Calculations on the dipotassium manganese tetrafluoride(001) surface [#139] (6.6 Å thick) with DFT (LDA) yield a total magnetic moment per atom of 0.71 μ_B/atom.
Calculations on a Rb_Ba center in WNiSrBaO6 [#216] (on 1 of 4 sublattice sites) with DFT-PBEsol (remark: doubtful) yield an energy of substitution of 3.96 eV.
With MACE-MPA-0 (machine-learned potential), we obtain for NbAlHf4C6 [#5] a bulk modulus of 254 GPa.
Calculations on a S_N center in Sc3NTe3 [#189] (on 1 of 4 sublattice sites) with PBE+D2 (remark: doubtful: it includes the strain energy of another functional's geometry) yield an energy of substitution of 0.54 eV.
Calculations on the cubic zinc monoselenide(110) surface (8.0 Å thick) with DFT-PBEsol yield an E_vac − E_CBM of 3.79 eV. In experiments on it, the electron affinity is 4.12 eV ((110) face, photoemission ionisation energy minus band gap).
Calculations on ordered In0.75Ga0.25Te [#2] with DFT (r2SCAN) yield a DOS within ~0.4 eV of EF of 0.404 states/eV per atom.
With r²SCAN+rVV10, we obtain for the cristobalite-type germanium oxide(001) surface [#92] (11.0 Å thick) (remark: doubtful: it includes the strain energy of another functional's geometry) a surface energy γ of 1.74 J/m^2.
With MACE-MPA-0 (machine-learned potential), we obtain for In5PAsSb3 [#160] a formation energy per atom of -0.13 eV atom⁻¹.
Calculations on the (111) surface of Rh [Fm-3m] (10.9 Å film) with rev-vdW-DF2 yield a surface energy γ of 2.45 J/m^2.
Calculations on rock-salt TlBr [Fm-3m] with PBE+rVV10L yield a calculated Eg (direct) of 2.183 eV. When TlBr (Pm-3m) is measured, the smallest direct gap is 3.05 eV (optical).
With DFT-PBEsol, we obtain for a neutral V_C center (site 1 of 2) in Ge2SiC [#8] (32-atom simulation cell) a DOS within ~0.4 eV of EF of 0.192 states/eV per atom.
With DFT-PBEsol, we obtain for CuAg [#129] a mean atomic volume of 14.1 Å³ per atom.